Calculated properties

Task: estimate the PET-MAD-S 1.6 (machine-learned potential) result for a neutral Si_Sn center (site 1 of 2) in Sn₃Si₁₁ (I4̄m2, no. 119) (supercell size: 28 atoms, chemical potential limit: Sn-rich).
Answer: defect formation enthalpy ΔHf -0.46 eV

Task: estimate the LDA result for a neutral Neᵢ center in BaOsTeO₆ (P312, no. 149) (supercell size: 27 atoms, reference: pure elements) (remark: doubtful: it includes the strain energy of another functional's geometry).
Answer: defect formation enthalpy ΔHf 0.39 eV

Task: estimate the DD-r2SCANH result for RhBO₃ (R3̄c, no. 167).
Answer: calculated maximum bandgap in the neighbourhood of the Fermi energy 2.722 eV and calculated ε(lowest unoccupied) − ε(highest occupied) 2.722 eV

Q: What does PBEsol give for a (10-10) film of Ca₂MgRh₃ (ca. 10 Å thick, in the ordered crystal's own setting, outermost Ca sites occupied by La)?
A: The density of states within about 0.2 eV of the Fermi energy is 0.761 states/eV per atom.

Task: estimate the PBEsol result for a (001) film of NiSi (about 11 Å thick).
Answer: density of states within about 0.2 eV of the Fermi energy 0.371 states/eV per atom

Q: What does SevenNet-0 (machine-learned potential) give for SrLa₂ (P3̄m1, no. 164)?
A: The lowest optical-branch frequency at the BZ center (negative for an imaginary mode) is 24.16 cm-1.

Task: estimate the r²SCAN result for K₄Li₂AlGaP₄ (I222, no. 23).
Answer: directional harmonic mean hole mass ⟨1/mh*⟩⁻¹ 1.974 m_e and mixing energy relative to K₂LiAlP₂ and K₂LiGaP₂ in the Ibam structure 1.029 meV/atom

Task: estimate the HSE06 result for a Mg_Si center in 3C-carborundum (F4̄3m, no. 216) (substituted fraction x = 1/27).
Answer: substitution energy E_sub 4.98 eV

Q: What does PBEsol+U give for Fe substituting for Cu in triclinic CuWO4 (P-1) (1 in 4) (remark: not the ground state; doubtful)?
A: The calculated maximum bandgap in the neighbourhood of the Fermi energy is 0.962 eV.
In experiments on undoped CuWO4 (triclinic, wolframite-related, P-1), the band gap is 2.3 eV (300 K, optical absorption).

Q: What does HISS give for La₂Au₄AgGa₃ (C222, no. 21)?
A: The density of states within about 0.4 eV of the Fermi energy is 0.446 states/eV per atom.

Q: What does r2SCAN+D3(BJ) give for Cd substituting for Mg in MgPt2Ga (I4/mmm) (1 in 8)?
A: The substitution energy E_sub is 1.52 eV.

Task: estimate the HSE12 result for the (112̄0) facet of MgCdSSe (P3m1, no. 156) (t_film = 6.3 Å).
Answer: calculated electronic band gap 3.69 eV

Task: estimate the r²SCAN result for Sb substituting for Te in Zr4S2Se5Te (P3m1) (1 in 4).
Answer: density of states within about 0.4 eV of the Fermi energy 0.171 states/eV per atom

Task: estimate the HSE06 result for AuPO4 (C2/c).
Answer: heat of formation -1.40 eV/atom

Task: estimate the LDA result for Ge substituting for Sb (4-fold site) in Ca2IrNi4Sb3 (C222) (1 in 9) (remark: doubtful: it includes the strain energy of another functional's geometry).
Answer: substitution energy E_sub -0.24 eV

Task: estimate the HSE06 result for La₃ScN₂O₃ (Cm, no. 8).
Answer: average distance d_avg from La to the 3 nearest atoms 2.391 Å and average distance d_avg from Sc to the 3 nearest atoms 2.105 Å

Q: What does HSE06 give for Nb₅Mo₄ (I4/mmm, no. 139)?
A: The calculated electronic band gap is 0.00 eV.

Q: What does TASK give for Ga substituting for Sb (next to 3 Ni, 1 Rh and 6 Ti) in Ti2RhNiSb2 (R3m) (1 in 8)?
A: The density of states within about 0.4 eV of the Fermi energy is 0.660 states/eV per atom.

Task: estimate the rVV10 result for ordered GaTe₀.₂₅S₀.₇₅ (Cm, no. 8).
Answer: lowest optical-branch frequency at the BZ center (negative for an imaginary mode) 58.22 cm-1

Q: What does SOGGA give for VWCo2Ge2 (Pmn21)?
A: The density of states within about 0.4 eV of the Fermi energy is 0.785 states/eV per atom.

Task: estimate the r²SCAN result for AlGaGe₄Sb₂ (I4̄, no. 82).
Answer: G_VRH 38.91 GPa, aggregate Young's modulus Y (VRH) 95.50 GPa, mixing energy relative to GaGe₂Sb and AlGe₂Sb in the I4̄2d structure 1.049 meV/atom, Hill-averaged Poisson ratio 0.227, Vickers hardness predicted by an empirical model 5.876 GPa and aggregate compressional wave velocity VP 4.699 km/s

Q: What does HSE06 give for the (010) facet of Sr₂LuNbO₆ double perovskite (t_film = 5.8 Å)?
A: The calculated electronic band gap is 4.28 eV.

Q: What does sX-LDA give for TaMo₂Si₆ (C222, no. 21)?
A: The density of states within about 0.4 eV of the Fermi energy is 0.235 states/eV per atom.

Q: What does SevenNet-l3i5 (machine-learned potential) give for a Ni_Zn center in zinc-blende ZnS (substituted fraction x = 1/16)?
A: The substitution energy E_sub is 1.65 eV.